With DFT (PBEsol), we obtain for LuCuNI (P3m1) a cell volume per atom of 19.3 Å3/atom.
Calculations on zinc blende InSb (F-43m) (-1% uniaxial strain along [111]) with PET-MAD-S 1.6 (machine-learned potential) yield a strain energy per atom of 0.664 meV atom⁻¹ and a σ (uniaxial, tension positive) of -0.661 GPa.
With DFT (PBE), we obtain for InP3O9 (Cc) (-1.5% biaxial strain in the (001) plane) a cell volume per atom of 13.6 Å3/atom. As measured, unstrained InP3O9 (Cc) has a volume of 13.12 Å³/atom (diffraction).
With DFT (r2SCAN), we obtain for In3As2Sb (P1) a lattice constant a of 4.427 Å, a lattice parameter b of 7.671 Å, a unit-cell parameter c of 11.71 Å, a density of 5.558 g/cm3, a nearest-neighbor distance averaged over all atoms of 2.676 Å and a shortest In–neighbor distance in the first coordination shell of 2.637 Å.
Calculations on rutile GeO2 (+2.4% biaxial strain in the (001) plane, other dimensions held) with DFT (PBE) yield a nearest-neighbor distance averaged over all atoms of 1.909 Å, a shortest O–neighbor distance in the first coordination shell of 1.909 Å and a maximum first-shell bond length around oxygen of 2.012 Å.
With DFT (LDA), we obtain for Mn2Co4SiSb (R-3m) (remark: doubtful) a unit-cell parameter c of 19.86 Å.
Calculations on MnCoAs (P4/nmm) with DFT (PBE) (remark: doubtful: it includes the strain energy of another functional's geometry) yield an E_f of -0.16 eV/atom.
With PET-OMat-S (machine-learned potential), we obtain for GeSi7 (R3) (+2.4% biaxial strain in the (0001) plane, other dimensions held) a strain energy per atom of 12.29 meV atom⁻¹ and a ⟨σ_∥⟩ (tension positive) of 4.159 GPa.
With DFT (LDA), we obtain for HfVWC2 (R3m) a DOS near E_F (about ±0.2 eV) of 0.320 states/eV per atom.
Calculations on TaNbC2 (R-3m) (+3% uniaxial strain along [11-20], other dimensions held) with PET-OMat-S (machine-learned potential) yield a strain energy per atom of 15.36 meV atom⁻¹ and a σ (uniaxial, tension positive) of 14.11 GPa.
With MS2, we obtain for Pd2SiO4 (Fd-3m) a DOS near E_F (about ±0.4 eV) of 1.036 states/eV per atom.
Calculations on wurtzite SiGe (P63mc) (-2.25% uniaxial strain along [1-100], other dimensions held) with GFN1-xTB (tight binding) yield a calculated lowest direct band-gap energy E_dir of 1.182 eV.
With WC, we obtain for rock salt YSe (Fm-3m) (-1.2% biaxial strain in the (001) plane) a DOS near E_F (about ±0.2 eV) of 0.500 states/eV per atom and an average band velocity magnitude at E_F of 8.290 10⁵ m/s.
Calculations on a nanosheet of CdGeSe3 with DFT (LDA) (remark: doubtful) yield an E_vac − E_F of 6.27 eV.
Calculations on TiMo2Si2C5 (R3m) (+4.5% uniaxial strain along [1-100]) with SevenNet-0 (machine-learned potential) yield a strain energy per atom of 10.96 meV atom⁻¹ and a σ (uniaxial, tension positive) of 6.858 GPa.
Calculations on Ge2SnN4 (Cc) with SCAN (remark: doubtful: it includes the strain energy of another functional's geometry) yield an E_f of 0.06 eV/atom.
With r2SCAN+rVV10, we obtain for a nanosheet of NbW2S6 a calculated E_g of 0.00 eV.
With SevenNet-l3i5 (machine-learned potential), we obtain for Pt2Pd2GeSn (Pmmm) an E_f of -0.41 eV/atom.
With DFT (r2SCAN), we obtain for MgFe2O4 (I41/amd) a calculated E_g of 0.84 eV.
Calculations on BaPbZr2O6 (Amm2) with DFT (LDA) yield a calculated E_g of 3.32 eV.
With PET-OMat-S (machine-learned potential), we obtain for ZrMo3N4 (Cmmm) (remark: without LO-TO splitting) a highest Γ-point phonon frequency of 558 cm-1.
With DFT (PBEsol), we obtain for Hf3Ir (P63/mmc) (at 5 GPa) a lattice constant a of 5.869 Å, a unit-cell parameter c of 4.934 Å, a density of 16.42 g/cm3 and a nearest-neighbor distance averaged over all atoms of 2.854 Å.
With DFT (PBEsol), we obtain for AgAuRe2O8 (I-4) a lattice constant a of 5.412 Å, a unit-cell parameter c of 11.13 Å, a density of 8.201 g/cm3 and a nearest-neighbor distance averaged over all atoms of 1.858 Å.
With PET-OMat-S (machine-learned potential), we obtain for TiTaRu2 (P4/mmm) (+2% uniaxial strain along [001]) a strain energy per atom of 2.727 meV atom⁻¹ and a σ (uniaxial, tension positive) of 3.036 GPa.